Calculated properties

HSE03 run on TiMo3 intermetallic [Immm, no. 71] (remark: without LO-TO splitting) finished: maximum zone-center phonon frequency (no LO-TO splitting) = 308 1/cm
DFT (PBEsol) run on corundum vanadium(III) oxide [R-3c, no. 167], -1% biaxial strain in the (11-20) plane (remark: without LO-TO splitting) finished: maximum zone-center phonon frequency (no LO-TO splitting) = 647 1/cm
DFT (PBEsol) run on IrNiCu intermetallic [I4mm, no. 107] (remark: without LO-TO splitting) finished: maximum zone-center phonon frequency (no LO-TO splitting) = 266 1/cm
DFT (PBEsol) run on In5AlN6 [Pmm2] (remark: without LO-TO splitting) finished: maximum zone-center phonon frequency (no LO-TO splitting) = 657 1/cm
DFT (r2SCAN) run on β-NaFeO2-type magnesium silicon nitride, +0.8% biaxial strain in the (001) plane (remark: without LO-TO splitting) finished: maximum zone-center phonon frequency (no LO-TO splitting) = 963 1/cm [observed: unstrained MgSiN2 (wurtzite-derived orthorhombic, Pna21): highest zone-centre phonon 1026 cm⁻¹ (powder, Raman)]
hybrid DFT (HSE06) run on B27 titanium monosilicide, +0.5% biaxial strain in the (001) plane (remark: without LO-TO splitting) finished: maximum zone-center phonon frequency (no LO-TO splitting) = 466 1/cm
DFT (PBEsol) run on SrCaMgTeO6 [Cm, no. 8] (remark: without LO-TO splitting) finished: maximum zone-center phonon frequency (no LO-TO splitting) = 737 1/cm
HSE12 run on TiNbRu2 [P4/mmm], +2.4% shear strain between [100] and [001] (remark: without LO-TO splitting) finished: maximum zone-center phonon frequency (no LO-TO splitting) = 275 1/cm
PET-OMat-S (machine-learned potential) run on In2B3N5 [I-4m2, no. 119], at 2 GPa (remark: without LO-TO splitting) finished: maximum zone-center phonon frequency (no LO-TO splitting) = 1027 1/cm
MACE-MPA-0 (machine-learned potential) run on platinum gallium silicide (Pt4GaSi) [P4/mmm, no. 123] (remark: without LO-TO splitting) finished: maximum zone-center phonon frequency (no LO-TO splitting) = 321 1/cm
PET-OMat-S (machine-learned potential) run on Sr4GeS5 [I4] (remark: without LO-TO splitting) finished: maximum zone-center phonon frequency (no LO-TO splitting) = 260 1/cm
r2SCAN+D3(BJ) run on silicon carbide [Cmmm, no. 65], +1.6% biaxial strain in the (001) plane (remark: without LO-TO splitting) finished: maximum zone-center phonon frequency (no LO-TO splitting) = 1417 1/cm [observed: unstrained SiC (3C (zinc blende), F-43m): highest zone-centre phonon 797.5 cm⁻¹ (292 K, FTIR reflectance)]
hybrid DFT (HSE06) run on lanthanum bismuth aluminum oxide (LaBiAl2O6) [R3, no. 146] (remark: without LO-TO splitting) finished: maximum zone-center phonon frequency (no LO-TO splitting) = 761 1/cm
DFT (PBEsol) run on chalcopyrite-type NaPN2 (remark: without LO-TO splitting) finished: maximum zone-center phonon frequency (no LO-TO splitting) = 1085 1/cm
DFT (r2SCAN) run on LiAuF4 [I4/mcm] (remark: without LO-TO splitting) finished: maximum zone-center phonon frequency (no LO-TO splitting) = 583 1/cm
optB88-vdW run on Ge6SiC [P3m1, no. 156] (remark: without LO-TO splitting) finished: maximum zone-center phonon frequency (no LO-TO splitting) = 599 1/cm
PET-MAD-S 1.6 (machine-learned potential) run on ordered In0.5Al0.5P0.75Sb0.25 [R3m, no. 160], on the lattice of Ga2Al2P3Sb (remark: without LO-TO splitting) finished: maximum zone-center phonon frequency (no LO-TO splitting) = 490 1/cm
DFT (PBEsol) run on rock-salt niobium monocarbide (remark: without LO-TO splitting) finished: maximum zone-center phonon frequency (no LO-TO splitting) = 541 1/cm [observed: zone-centre TO phonon 17 THz (zone-centre optical mode, TO and LO not distinguished)]
PET-OMat-S (machine-learned potential) run on LiVCoAl intermetallic [F-43m, no. 216] (remark: without LO-TO splitting) finished: maximum zone-center phonon frequency (no LO-TO splitting) = 511 1/cm
PET-MAD-S 1.6 (machine-learned potential) run on TiAu2 intermetallic [P4/nmm, no. 129] (remark: without LO-TO splitting) finished: maximum zone-center phonon frequency (no LO-TO splitting) = 274 1/cm
r2SCAN+D3(BJ)-ATM run on orthorhombic lanthanum scandate, -1.2% uniaxial strain along [010] (remark: without LO-TO splitting) finished: maximum zone-center phonon frequency (no LO-TO splitting) = 682 1/cm
DFT (PBEsol) run on ordered Ge1.5Sn1.5C [Cm, no. 8] (remark: without LO-TO splitting) finished: maximum zone-center phonon frequency (no LO-TO splitting) = 600 1/cm
DFT (PBEsol) run on manganese iridium cobalt germanide (MnIrCoGe) [F-43m, no. 216], at 6 GPa (remark: without LO-TO splitting) finished: maximum zone-center phonon frequency (no LO-TO splitting) = 263 1/cm
PET-OMat-S (machine-learned potential) run on potassium indium selenide (KInSe) [Cmcm, no. 63], on the lattice of KAuSe (remark: without LO-TO splitting) finished: maximum zone-center phonon frequency (no LO-TO splitting) = 210 1/cm